{"compound": "In3AlSb4", "space_group": "Pmm2", "system": "-0.75% biaxial strain in the (100) plane", "method": "revTPSS", "calculated lowest direct band-gap energy E_dir [eV]": 0.414}
{"compound": "Ti2ZrPb3O9", "space_group": "Pmm2, orthorhombic", "method": "HSEsol", "calculated lowest direct band-gap energy E_dir [eV]": 3.546}
{"compound": "ZrSiO4", "space_group": "Cmmm", "method": "GW (G₀W₀@PBE)", "calculated lowest direct band-gap energy E_dir [eV]": 3.160}
{"compound": "ScYSi2O7", "space_group": "C2, monoclinic", "system": "biaxially strained by +3.6% in the (001) plane", "method": "HSE03", "calculated lowest direct band-gap energy E_dir [eV]": 6.057}
{"compound": "ordered Ga0.2Al0.8P", "space_group": "Imm2, orthorhombic", "system": "under 1 GPa", "method": "HSE06@PBE", "calculated lowest direct band-gap energy E_dir [eV]": 2.320}
{"compound": "gallium antimonate", "space_group": "P3121, trigonal", "method": "PBE0@PBE", "calculated lowest direct band-gap energy E_dir [eV]": 4.644}
{"compound": "rocksalt rubidium bromide", "system": "under 0.5 GPa", "method": "r²SCAN", "calculated lowest direct band-gap energy E_dir [eV]": 4.972, "experiment": "RbBr (Fm-3m) at ambient pressure: optical gap 6.6 eV (lowest absorption peak)"}
{"compound": "Hf3Se5Te", "system": "two-dimensional (2D) nanosheet, uniaxial ε = -0.8% along the shortest lattice translation", "method": "GGA-PBE", "calculated lowest direct band-gap energy E_dir [eV]": 1.219}